Calculated properties

LiCuNiO2 (Pnma) was studied in PBE+U, where its calculated gap between filled and empty bands at the mesh's k-points, which can be wider than the band gap (0 if under 0.1 eV) equals 0.00 eV. A sheet of WMoS2Te2 (+2.4% biaxial strain in its plane) was studied in r2SCAN, where its energy relative to the unstrained cell equals 14.35 meV/atom and its mean in-plane stress, positive in tension equals 2.889 N/m. Within PBE, SrPbF4 (R-3m, #166) ((0001) biaxial strain, ε = -2%) is found to have a lattice constant a of 4.113 Å, a lattice constant c of 20.95 Å, a density of 6.019 g/cm³, a mean distance to the nearest neighbour of 2.539 Å, a shortest distance from Sr to its first shell of neighbours of 2.526 Å and a longest distance from Sr to its first shell of neighbours of 2.558 Å. ordered GeS0.5Se0.5 (P2_1/c, #14) was studied in rev-vdW-DF2, where its electron effective mass equals 0.26 m_e. Bi2Pd (I4/mmm) was studied in PBE, where its density equals 11.38 g/cm³, its mean distance to the nearest neighbour equals 2.999 Å, its lattice constant a equals 3.420 Å, its lattice constant c equals 13.09 Å and its mean distance from the Bi site to its 14 nearest neighbours equals 3.528 Å. In the lab, it shows a density of 11.87 g/cm³ (β, X-ray density) and a = 3.362, c = 12.983 Å (diffraction). LiGaNCl (R3m, #160) (fixed LiInNCl cell) was studied in LDA, where its calculated band gap equals 0.51 eV. Within MACE-MPA-0+D3(BJ) (machine-learned potential), SnBeS2 (Cm) is found to have a shear modulus (Hill average) of 20.37 GPa, a Young's modulus (Hill average) of 52.14 GPa, a Poisson's ratio (Hill average) of 0.280, a longitudinal speed of sound in a polycrystal of 4.077 km/s, a transverse speed of sound in a polycrystal of 2.255 km/s and an elastic Debye temperature of 276.1 K. Cs2LiVS4 (Fddd) (+1.2% uniaxial strain along [010]) was studied in LDA, where its volume equals 27.7 Å³/atom. Experimentally, unstrained Cs2LiVS4 (Fddd) has a volume of 29.98 Å³/atom (diffraction). Within PW91, Sr2HfPbO6 (I4/m, #87) is found to have a formation energy of -2.61 eV/atom. Within rev-vdW-DF2, ordered GeS0.125Se0.875 (Pm, #6) ((001) biaxial strain, ε = +1.2%) is found to have a longest distance from S to its first shell of neighbours of 2.499 Å and a strain normal to the (001) plane of -0.443 %. Within r²SCAN+D3(BJ), WReS4 (P21/m) (at 1 GPa) is found to have a lattice constant a of 5.668 Å, a lattice constant b of 3.172 Å, a lattice constant c of 12.04 Å, a density of 7.705 g/cm³, a mean distance to the nearest neighbour of 2.381 Å and a shortest distance from W to its first shell of neighbours of 2.383 Å. L12 PtFe3 (Pm-3m, #221) was studied in PBE, where its volume equals 13.0 Å³/atom. In experiments on it, the volume is 14.49 Å³/atom (diffraction). Within r2SCAN, Li2ZnSnS4 (I-4, #82) is found to have a hole mass (harmonic mean over directions) of 0.593 m_e. SnSi7C4Ge4 (P3m1, #156) ((0001) biaxial strain, ε = +0.8%) was studied in PBEsol, where its strain normal to the (0001) plane equals -0.368 %. PtMoS2Te2 (P-6m2, #187) was studied in PBE (remark: doubtful: it includes the strain energy of another functional's geometry), where its formation energy equals 0.02 eV/atom. Within PET-OMat-S (machine-learned potential), RuCoNi2Si8 (P2/m, #10) (under 2.5 GPa) is found to have a volume of 13.5 Å³/atom.